Calculated properties

| Compound | Space group | System | Theory | Remark | Mean atomic volume [Å³ per atom] | expt. |
|---|---|---|---|---|---|---|
| Sc3TiSn2N2 | P3m1 | -1.6% biaxial strain in the (0001) plane | SevenNet-l3i5 (machine-learned potential) | - | 16.3 | - |
| ZrNbW4Cr2N4 | I4mm | +2.4% uniaxial strain parallel to [001] | DFT (r2SCAN) | - | 11.9 | - |
| InAl2P3 | C2/m | at p = 1 GPa | DFT (r2SCAN) | - | 22.2 | - |
| SnPd2Te3Se3 | P3m1 | - | DFT-PBEsol | doubtful: it relaxed to a cell whose proportions differ from the given one's by over 8% | 23.1 | - |
| rock-salt yttrium monoxide | - | - | PET-OMat-S (machine-learned potential) | - | 13.9 | - |
| Zn3Se2Te | P31m | - | PET-OMAD-S (machine-learned potential) | - | 24.2 | - |
| HfRh | P4/mmm | - | DFT (r2SCAN) | - | 17.1 | HfRh (Pm-3m): volume = 16.80 Å³/atom (diffraction) |
| CoNi3 | I4/mmm | - | PET-OMat-S (machine-learned potential) | - | 10.8 | - |
| Co7Ni3 | C2/m | - | N12 | - | 10.4 | - |
| Zn7S2Te5 | R3m | - | DFT (r2SCAN) | - | 25.9 | - |
| TiMnCoGa | F-43m | - | DFT (LDA) | - | 11.8 | - |
| CuZnScO3 | P3m1 | - | r2SCAN+D3(BJ) | - | 10.6 | - |